Al2 Ga1 N4 Y1 [I4/mmm, tetragonal]; DFT-PBE; density 5.168 g cm⁻³; mean nearest-neighbor separation 2.043 Å; cell length a 4.554 Å; lattice constant c 8.325 Å; mean bond length between the Al site and its 6 nearest neighbours 2.215 Å
Al3 Lu1 [P6₃/mmc, hexagonal]; DFT-PBEsol; density 5.855 g cm⁻³; mean nearest-neighbor separation 2.826 Å; cell length a 6.049 Å; lattice constant c 4.581 Å; mean bond length between the Lu site and its 12 nearest neighbours 2.998 Å
B4 N1 P3 [R3m, rhombohedral]; DFT-PBE; density 3.003 g cm⁻³; mean nearest-neighbor separation 1.823 Å; cell length a 3.088 Å; lattice constant c 30.16 Å; first-shell ⟨d⟩ at the B site 1.882 Å
Al1 Ga2 N3 [P6₃mc, hexagonal]; DFT (LDA); density 5.352 g cm⁻³; mean nearest-neighbor separation 1.902 Å; cell length a 3.130 Å; lattice constant c 15.25 Å
In2MnF4 [I4/mmm]; DFT (r2SCAN); density 4.964 g cm⁻³; mean nearest-neighbor separation 2.252 Å; cell length a 4.206 Å; lattice constant c 13.63 Å; mean bond length between the Mn site and its 6 nearest neighbours 2.104 Å
Se2 Sn1 Zn1 [R3̄m, rhombohedral]; DFT-PBEsol; density 6.421 g cm⁻³; mean nearest-neighbor separation 2.747 Å; cell length a 3.965 Å; lattice constant c 19.50 Å; mean bond length between the Sn site and its 6 nearest neighbours 2.945 Å
Co3NiCu3Ag [P-6m2]; DFT-PBEsol; density 9.518 g cm⁻³; mean nearest-neighbor separation 2.485 Å; cell length a 5.079 Å; lattice constant c 4.170 Å; mean bond length between the Ag site and its 12 nearest neighbours 2.559 Å
Lu1 O7 Sc1 Si2 [C2/c, monoclinic], C2 configuration, 33% heteroatomic pairs; DFT (r2SCAN); density 4.841 g cm⁻³; mean nearest-neighbor separation 1.721 Å; cell length a 10.28 Å; b lattice parameter 8.699 Å; lattice constant c 6.657 Å; conventional unit cell angle β 116.6 deg
Li1 Mn2 S4 [Fd3̄m, cubic], uniaxially strained by -1.5% along [110]; DFT-PBE; density 3.423 g cm⁻³; mean nearest-neighbor separation 2.338 Å; shortest bond length from S to its first coordination sphere 2.335 Å; maximum first-shell S–neighbour separation r_max 2.350 Å; mean lateral strain ε_lat 0.456 %
A15 Nb₃Si [Pm3̄n, cubic]; DFT-PBE; density 7.638 g cm⁻³; mean nearest-neighbor separation 2.630 Å; cell length a 5.110 Å; mean bond length between the Si site and its 12 nearest neighbours 2.856 Å; vs observed: a = 5.12 Å (A15, metastable, made by explosive compression); Nb3Si (hexagonal): density = 7.8 g/cm³
S1 Se1 Zr1 [P3m1, trigonal]; PBE+D3(BJ); density 4.803 g cm⁻³; mean nearest-neighbor separation 2.618 Å; cell length a 3.684 Å; lattice constant c 11.90 Å; mean bond length between the Zr site and its 6 nearest neighbours 2.618 Å
hafnium(IV) telluride (HfTe₂) [P3̄m1, trigonal]; PBE+D3(BJ); density 8.407 g cm⁻³; mean nearest-neighbor separation 2.870 Å; cell length a 3.883 Å; lattice constant c 6.559 Å; mean bond length between the Te site and its 3 nearest neighbours 2.870 Å; vs observed: a = 3.95, c = 6.69 Å (1T)
In1 N3 Sc2 [P3̄m1, trigonal]; DFT-PBEsol; density 5.880 g cm⁻³; mean nearest-neighbor separation 2.246 Å; cell length a 3.218 Å; lattice constant c 7.769 Å; mean bond length between the In site and its 6 nearest neighbours 2.308 Å
cadmium germanium nitride (CdGeN₂) [R3m, rhombohedral]; DFT-PBEsol; density 6.550 g cm⁻³; mean nearest-neighbor separation 1.925 Å; cell length a 3.296 Å; lattice constant c 17.22 Å
pyrochlore Y₂Mo₂O₇; DFT-PBEsol; density 6.009 g cm⁻³; mean nearest-neighbor separation 2.068 Å; cell length a 10.21 Å; mean bond length between the Y site and its 8 nearest neighbours 2.392 Å; vs observed: a = 10.23 Å (diffraction)
Cr2MoO9 [Cmmm]; DFT-PBE; density 3.475 g cm⁻³; mean nearest-neighbor separation 1.823 Å; cell length a 7.025 Å; b lattice parameter 12.62 Å; lattice constant c 3.708 Å; mean bond length between the Cr site and its 6 nearest neighbours 1.823 Å
Ge1 O4 Zr1 [P4̄m2, tetragonal]; DFT-PBEsol; density 5.997 g cm⁻³; mean nearest-neighbor separation 1.947 Å; cell length a 3.429 Å; lattice constant c 5.365 Å; mean bond length between the Ge site and its 4 nearest neighbours 1.916 Å
Se6 Ti1 Zr2 [P3̄m1, trigonal]; rev-vdW-DF2; density 5.451 g cm⁻³; mean nearest-neighbor separation 2.653 Å; cell length a 3.691 Å; lattice constant c 18.18 Å; mean bond length between the Zr site and its 6 nearest neighbours 2.683 Å
Fe1 La2 O6 Sc1 [P4/mmm, tetragonal]; DFT-PBE (remark: doubtful: the cells may be in different spin or electronic states, so their differences needn't come from the stated change); density 6.402 g cm⁻³; mean nearest-neighbor separation 2.098 Å; cell length a 5.545 Å; lattice constant c 4.003 Å
CsCl-type TlI [Pm-3m]; DFT-PBEsol; density 7.779 g cm⁻³; mean nearest-neighbor separation 3.581 Å; cell length a 4.135 Å; mean bond length between the I site and its 8 nearest neighbours 3.581 Å; vs observed: density = 7.45 g/cm³ (cubic, calculated from unit cell), a = 4.198 Å (CsCl type)
Cu2 Ti1 W1 [Pmm2, orthorhombic]; DFT-PBE; density 10.35 g cm⁻³; mean nearest-neighbor separation 2.668 Å; cell length a 2.681 Å; b lattice parameter 4.579 Å; lattice constant c 4.690 Å; mean bond length between the W site and its 12 nearest neighbours 2.726 Å
Fe2 Ni1 Pt1 [I4/mmm, tetragonal]; DFT-PBEsol; density 12.51 g cm⁻³; mean nearest-neighbor separation 2.568 Å; cell length a 3.632 Å; lattice constant c 7.353 Å; mean bond length between the Ni site and its 12 nearest neighbours 2.579 Å
Cd2 Cs2 S5 Sb2 Se1 [Cm, monoclinic]; DFT (LDA); density 4.826 g cm⁻³; mean nearest-neighbor separation 2.674 Å; cell length a 15.03 Å; b lattice parameter 4.085 Å; lattice constant c 10.91 Å; conventional unit cell angle β 91.41 deg
lanthanum iron oxide (LaFeO₃) [Pm3̄m, cubic], under 3 GPa; DFT-PBEsol; density 7.417 g cm⁻³; mean nearest-neighbor separation 2.051 Å; shortest distance between iron and a neighbouring atom 1.894 Å; vs observed: LaFeO3 (orthorhombic perovskite, Pbnm setting, Pnma) at ambient pressure: density = 6.656 g/cm³ (X-ray density)
B12 Ge1 Pb1 [P4/mmm, tetragonal]; DFT-PBE; density 4.644 g cm⁻³; mean nearest-neighbor separation 1.886 Å; cell length a 4.184 Å; lattice constant c 8.366 Å; mean bond length between the Ge site and its 24 nearest neighbours 3.063 Å
As2 B1 In6 P5 [I4mm, tetragonal]; DFT (r2SCAN); density 5.697 g cm⁻³; mean nearest-neighbor separation 2.486 Å; cell length a 3.831 Å; lattice constant c 39.89 Å; mean bond length between the B site and its 6 nearest neighbours 2.442 Å
Mo3 Ni1 [P2/m, monoclinic]; DFT-PBEsol; density 10.11 g cm⁻³; mean nearest-neighbor separation 2.590 Å; cell length a 2.590 Å; b lattice parameter 4.328 Å; lattice constant c 5.148 Å; conventional unit cell angle β 99.53 deg
Mg2Cd4HgSe7 [R3m]; DFT-PBEsol; density 5.350 g cm⁻³; mean nearest-neighbor separation 2.611 Å; cell length a 4.288 Å; lattice constant c 73.20 Å; mean bond length between the Hg site and its 4 nearest neighbours 2.647 Å
B2 Ca1 Cr1 O6 [R3̄, rhombohedral]; DFT-PBE; density 3.344 g cm⁻³; mean nearest-neighbor separation 1.542 Å; cell length a 4.800 Å; lattice constant c 15.66 Å; mean bond length between the Cr site and its 6 nearest neighbours 1.933 Å
C4 Mg3 Ni1 [Immm, orthorhombic]; DFT-PBEsol; density 3.549 g cm⁻³; mean nearest-neighbor separation 1.809 Å; cell length a 3.316 Å; b lattice parameter 4.323 Å; lattice constant c 11.73 Å; first-shell ⟨d⟩ at the Mg site 2.323 Å
Al1 Cl8 Ta1 [P2, monoclinic]; PBE+D3(BJ); density 2.951 g cm⁻³; mean nearest-neighbor separation 2.221 Å; cell length a 5.671 Å; b lattice parameter 8.088 Å; lattice constant c 6.034 Å; conventional unit cell angle β 92.09 deg
C2 Ge2 Pb1 Si3 [Pm, monoclinic]; DFT-PBE; density 5.622 g cm⁻³; mean nearest-neighbor separation 2.119 Å; cell length a 5.352 Å; b lattice parameter 3.096 Å; lattice constant c 8.356 Å; conventional unit cell angle β 100.7 deg